Calculated properties

Crystal, Symmetry, Functional, Net magnetic moment [μB/atom], experiment
NiPd, R-3m, LDA, 0.5, -
spinel zinc thiochromite, Fd-3m, HSE06, 0.9, "saturation moment per atom 0.8571 μB (single crystal, in a saturating field, 1.5 K, pulsed-field magnetisation)"